With hybrid DFT (HSE06), we obtain for the (112̄0) surface plane of InGaS₃ in No. 161 (12.9 Å film) a calculated bandgap energy of 2.46 eV. Measurements on bulk InGaS3 (P61) find a band gap of 2.73 eV (imaging spectroscopic ellipsometry).